DFT results

| Formula | Space group | Case | Functional | Remark | Highest phonon wavenumber at q = 0 (without LO–TO splitting) [cm^-1] | observed |
|---|---|---|---|---|---|---|
| tetragonal GdScCu<sub>2</sub>O<sub>2</sub>Te<sub>2</sub> | P4mm | - | MACE-MPA-0 (machine-learned potential) | without LO-TO splitting | 455 | - |
| rhombohedral RbBrF<sub>6</sub> (rubidium hexafluorobromate) | R-3m | +1.5% biaxial strain in the (10-10) plane | PBEsol | without LO-TO splitting | 555 | unstrained RbBrF6 (R-3): highest zone-centre phonon 564 cm⁻¹ (powder, Raman spectroscopy at room temperature) |
| orthorhombic LaAgOS (lanthanum silver oxysulfide) | Cmme | - | r²SCAN | without LO-TO splitting | 466 | - |
| monoclinic bismuth scandium sulfide (BiScS<sub>3</sub>) | P2<sub>1</sub>/m | - | r²SCAN | without LO-TO splitting | 345 | - |
| tetragonal Zn<sub>2</sub>GeSiP<sub>4</sub> | I-42m | - | r²SCAN | without LO-TO splitting | 487 | - |
| monoclinic MgCu<sub>2</sub>GeSeTe<sub>3</sub> | Cm | on the lattice of MgCu2SiSeTe3 | PET-MAD-S 1.6+D3(BJ) (machine-learned potential) | without LO-TO splitting | 295 | - |
| orthorhombic Zn<sub>4</sub>SSe<sub>2</sub>Te | Pmm2 | +3.6% shear strain between [100] and [010] | HSE06 | without LO-TO splitting | 288 | - |
| monoclinic HgZn<sub>3</sub>S<sub>2</sub>Se<sub>2</sub> | Pm | - | SOGGA | without LO-TO splitting | 323 | - |
| SnPtS2Te2 | P2/m | -3.6% uniaxial strain along [100], other dimensions held | rVV10 | doubtful: it relaxed to a cell whose proportions differ from the given one's by over 8%; without LO-TO splitting | 276 | - |
| monoclinic titanium tantalum vanadium carbide (Ti<sub>2</sub>TaVC<sub>2</sub>) | Cm | - | PET-OMat-S (machine-learned potential) | without LO-TO splitting | 713 | - |
| triclinic CuGeF<sub>6</sub> | P-1 | -1.5% biaxial strain in the (001) plane | r²SCAN | without LO-TO splitting | 658 | - |
| monoclinic NaTaOCl<sub>4</sub> | C2 | -2.4% biaxial strain in the (100) plane, other dimensions held | MACE-MPA-0+D3(BJ) (machine-learned potential) | without LO-TO splitting | 646 | - |